First-principles data

ZrTiO4 (I-4m2) by DD-PBE0 -> theoretical electronic band gap 3.9 eV; vs experiment: ZrTiO4 (alloy, Pbcn): band gap 3.65 eV (diffuse reflectance at room temperature)
C15 NbCr2 (Fd-3m, No. 227), +2% uniaxial deformation along [110], cell otherwise fixed by GGA-PBEsol -> theoretical electronic band gap 0.0 eV
AgInSe2 (P4_2/m, No. 84), +1% uniaxial deformation along [100], cell otherwise fixed by HSE -> theoretical electronic band gap 3.2 eV; vs experiment: unstrained AgInSe2 (I-42d): band gap 1.19 eV (optical transmission edge)
PtSn4 (Ccce, No. 68), ε_[100] = -0.5%, uniaxial by HSE12 -> theoretical electronic band gap 0.0 eV; vs experiment: unstrained PtSn4 (orthorhombic PtSn4 type, Ccce): band gap 0 eV (metallic, no gap)